r2SCAN predicts that orthorhombic Ga1 Pd2 Pr1 in Pnma has a cell volume per atom of 19.4 Å3/atom.

PBEsol against the same mixture gives hexagonal Hf4 N1 S1 in P6₃/mmc (compare: mixture) a formation energy with respect to competing phases (PBEsol) of 27 meV atom⁻¹.

HSE06 gives triclinic Ag1 F16 Li3 O8 Re4 in P1 a calculated fundamental gap including spin–orbit effects of 2.34 eV.

r2SCAN gives monoclinic Ge1 O6 Si2 in C2 a crystal density of 3.21 g/cm3, a formation energy with respect to competing phases of 29 meV atom⁻¹ and an E_coh of 5.95 eV atom⁻¹.

r2SCAN+rVV10 gives the (110) surface of Cs3ScAs2 in Ibam a surface energy σ of 0.30 J/m2.

r2SCAN predicts that monoclinic B2 F2 H10 Sr3 in P2₁/c has a crystal density of 2.96 g/cm3, a formation energy with respect to competing phases of -1 meV atom⁻¹ and an E_coh of 3.67 eV atom⁻¹.

HSE06 defect energies in mass action predicts that Al-doped 4H-SiC (N_Al = 10^17.8 cm⁻³, T_growth = 1500 °C, anion share = 1) has a log₁₀ of the valence-band hole concentration in cm⁻³ of 16.91 and a chemical-potential supersaturation of -0.997 eV.

r2SCAN predicts that trigonal I1 La5 in P3̄m1 has a crystal density of 5.98 g/cm3 and an E_coh of 3.87 eV atom⁻¹.

HSE06+D3 gives trigonal As1 Be2 I1 in P3̄m1 a magnetic moment per atom of 0.00 μB/atom.

r2SCAN+rVV10 predicts that a (001)-oriented surface of orthorhombic I1 S1 Y1 in Pmmn has an ionization potential (semilocal DFT) of 6.58 eV and an electron affinity χ from a semilocal functional of 3.85 eV.

HSE06 gives tetragonal Bi1 O8 V2 Y1 in I4̄m2 a calculated bandgap energy of 4.05 eV. In the lab, Bi0.5Y0.5VO4 (alloy, I41/amd) shows a band gap of 2.7 eV (diffuse reflectance onset).

r2SCAN+rVV10 predicts that B1 RbI has a magnetic moment per atom of 0.00 μB/atom.

a search for surface states (r2SCAN+rVV10) predicts that LiHg2InTe4 in I-42m (face: (1 1 0)) has a calculated energy gap at the crystal face of 0.80 eV.

r2SCAN+rVV10 gives tetragonal Ba1 Gd1 Sb1 in I4/mmm a highest magnetic moment on any atom of 7.57 μ_B, a saturation magnetisation μ_0M_s of 0.89 T, an abs(P(EF)) of 49 % and an energy change from FM to the most stable non-FM ordering of 12 meV per magnetic atom.

r2SCAN predicts that tetragonal Ga1 Mg4 Pt1 Rh3 in I4mm has a ΔHf of -0.66 eV atom⁻¹.

r2SCAN+rVV10 predicts that cubic Ac1 In1 in Pm3̄m (no spin) has a cell volume per atom of 34.1 Å3/atom.

HSE06 gives orthorhombic Ba3 Bi5 Mg6 Sb1 in Pnma a calculated smallest direct band-gap energy Eg,dir of 1.14 eV, a crystal density of 5.75 g/cm3 and a formation energy with respect to competing phases of 43 meV atom⁻¹.

PBEsol barriers and modes in the five-frequency model gives Bi in Ag at 400 °C and −0.8 GPa (remark: positive pressure is hydrostatic tension) a log₁₀ solute diffusivity (cm²/s) of -13.85.

r2SCAN predicts that trigonal Al1 Eu1 H1 Si1 in P3m1 (remark: the magnetic order is undecided) has a magnetic moment per atom of 1.75 μB/atom.

PBEsol gives orthorhombic Al4 Ba1 N1 Na1 O6 in Pna2₁ a ΔHf of -2.68 eV atom⁻¹.

PBEsol predicts that Ge impurity in Cu at 520 °C and +0.4 GPa (remark: positive pressure is hydrostatic tension) has an E_bind(sol–vac) of 0.230 eV and an activation energy for vacancy–solute exchange of 0.534 eV.

r2SCAN+rVV10 predicts that LuAu4 in I4/m has a cell volume per atom of 18.2 Å3/atom.

r2SCAN+D4 gives tetragonal F4 Hf1 Te2 Th1 in P4mm a ΔHf of -3.05 eV atom⁻¹.

r2SCAN predicts that PtAlSi in F-43m has a cell volume per atom of 16.2 Å3/atom.

r2SCAN+rVV10, averaged at 300 K gives PbGeO3 in R-3 a ⟨mh*⟩ of 0.99 m0.

r2SCAN gives the (010) surface of LaSi in Cmcm a surface energy σ of 0.71 J/m2.

band alignment (HSE06, as a correction to r2SCAN+rVV10) gives a (201)-oriented surface of monoclinic Br6 Sn2 Sr1 in C2/m a minimum band offset relative to CdTe (HSE06) of 0.45 eV, a ΔEc relative to CdTe (HSE06, most stable surface) of 0.45 eV and a HSE06 hole injection barrier from CdTe at the lowest-energy surface of 1.45 eV.

r2SCAN predicts that a (100)-oriented surface of half-Heusler YNiSb (no spin) has a surface energy σ of 1.29 J/m2.

r2SCAN+rVV10 gives tetragonal Be3 Br2 Te2 in I4̄2d a ΔHf of -0.73 eV atom⁻¹.

r2SCAN+rVV10 gives hexagonal Cs1 Hf3 N5 Zr1 in P6₃mc a cell volume per atom of 13.7 Å3/atom.

golden rule with model ε(q) on k·p from HSE with spin-orbit coupling, exact exchange interpolated by composition predicts that Ga₃InAs₄ at a strain of +0.45% has a log10 of the direct Auger recombination coefficient for electrons of -30.25 cm⁶/s.

r2SCAN predicts that hexagonal Pb4 Th5 in P6₃/mcm has a cell volume per atom of 30.9 Å3/atom.